Computed values

Q: What does optB88-vdW give for the (001) surface of scheelite-type BaWO4 (space group I41/a) (9.7 Å film)?
A: The electron affinity is 2.38 eV.

Task: estimate the r2SCAN+D3(BJ)-ATM result for a neutral potassium vacancy defect (v(K)) in K2PtCl4 (space group P4/mmm) (28-atom cell).
Answer: net spin magnetic moment per cell 1 Bohr magnetons and largest on-site spin moment 0.129 Bohr magnetons

Task: estimate the DFT (PBE) result for the (110) facet of zinc-blende Sn0.5Ge0.5 (6.5 Å film, hydrogen-capped).
Answer: γ (relative to bulk and molecular H2) 0.323 J/m^2

Q: What does SCAN give for a neutral Si vacancy (site 5 of 5) in CSi5 (space group P3m1) (24-atom cell) (remark: doubtful)?
A: The DOS within ~0.4 eV of E_F is 0.224 states/eV per atom.

Task: estimate the DFT (PBE) result for the (001) facet of HfZr2N3 (space group I4/mmm) (20.4 Å film).
Answer: DOS within ~0.2 eV of E_F 0.334 states/eV per atom

Q: What does PET-MAD-S 1.6 (machine-learned potential) give for a gallium-on-aluminum substitution (Ga(Al)) in ZnAl2 (space group Immm) (1 in 18)?
A: The substitution energy E_sub is 0.09 eV.

Task: estimate the DFT (PBE) result for the (100) facet of C54 TiGe2 (space group Fddd) (5.0 Å film).
Answer: DOS within ~0.2 eV of E_F 0.727 states/eV per atom

Q: What does r2SCAN meta-GGA give for the (001) facet of TiSiGe (space group P2/c) (12.0 Å film)?
A: The DOS within ~0.2 eV of E_F is 0.533 states/eV per atom.

Task: estimate the HSE06@PBE result for Li2NbBiO6 (space group R-3).
Answer: computed E_g^dir 2.959 eV

Task: estimate the DFT (PBEsol) result for a neutral zinc vacancy defect (v(Zn)) (site 3 of 3) in ordered Mg0.25Zn0.75O (space group Cm) (under -2.4% of biaxial strain in the (11-20) plane, 32-atom cell) (remark: doubtful: the moment doesn't fit the electron count, so bands are partly filled on this k-mesh).
Answer: net spin magnetic moment per cell 1.444 Bohr magnetons and largest on-site spin moment 0.321 Bohr magnetons

Task: estimate the DFT-LDA result for an arsenic-on-germanium substitution (As(Ge)) (next to 4 Si) in ordered Sn0.25Si0.25Ge0.5 (space group P3m1) (1 in 16) (remark: doubtful: the moment doesn't fit the electron count, so bands are partly filled on this k-mesh).
Answer: computed highest occupied to lowest unoccupied eigenvalue gap 0.000 eV

Task: estimate the WC result for B substituting for C (site 1 of 5) in Hf2WTi2C5 (space group R3m) (6.67% B).
Answer: DOS within ~0.4 eV of E_F 0.252 states/eV per atom

Task: estimate the DFT (PBEsol) result for the (11-20) facet of ordered Cd0.5Hg0.5Te (space group R3m) (9.4 Å film) (remark: doubtful: it includes the strain energy of another functional's geometry).
Answer: surface energy σ 0.23 J/m^2

Q: What does PW91 give for the (10-10) facet of wurtzite ZnO (5.6 Å film)?
A: The ionization energy is 5.85 eV.
Experimentally, the (10-10) surface of ZnO (P63mc) has an ionisation energy of 7.82 eV ((10-10) face).

Q: What does SevenNet-0 (machine-learned potential) give for the (110) facet of YPaO4 (space group I4_1/amd) (7.5 Å film)?
A: The surface energy σ is 1.06 J/m^2.

Task: estimate the DFT-LDA result for the (100) facet of HfTi5N6 (space group C2/m) (4.5 Å film).
Answer: DOS within ~0.2 eV of E_F 0.492 states/eV per atom

Task: estimate the DFT (PBE) result for the (010) surface of In2O3 (space group Pbcn) (5.6 Å film).
Answer: ionization energy 6.25 eV
Experiment gives In2O3 (Ia-3) an ionisation energy of 8.15 eV.

Task: estimate the DFT (PBEsol) result for an antimony-on-silicon substitution (Sb(Si)) in ordered TiSi0.5Ge0.5 (space group Pmma) (25% Sb).
Answer: DOS within ~0.4 eV of E_F 0.745 states/eV per atom

Task: estimate the DFT (PBE) result for the (111) surface of K2S (space group Fm-3m) (4.2 Å film) (remark: doubtful: it includes the strain energy of another functional's geometry).
Answer: surface energy σ 0.17 J/m^2

Q: What does PBEsol+D3 give for rock-salt KH?
A: The compression modulus is 14 GPa.
Measurements on KH (Fm-3m) find a bulk modulus of 15.6 GPa (powder, high-pressure X-ray diffraction).

Task: estimate the DFT (PBE) result for the (100) facet of Pb3Sn2SeTe4 (space group I4mm) (6.7 Å film) (remark: doubtful: it includes the strain energy of another functional's geometry).
Answer: surface energy σ 0.36 J/m^2

Q: What does DFT-LDA give for the (100) surface of GaAl (space group C2/m) (4.7 Å film) (remark: doubtful)?
A: The DOS within ~0.2 eV of E_F is 0.478 states/eV per atom.

Task: estimate the r2SCAN meta-GGA result for the (11-20) facet of InGaAlAs3 (space group P3m1) (8.2 Å film).
Answer: electron affinity 3.96 eV

Task: estimate the DFT (PBEsol) result for ordered Ba0.5Sr0.5NbO3 (space group I4/mmm).
Answer: DOS within ~0.4 eV of E_F 0.239 states/eV per atom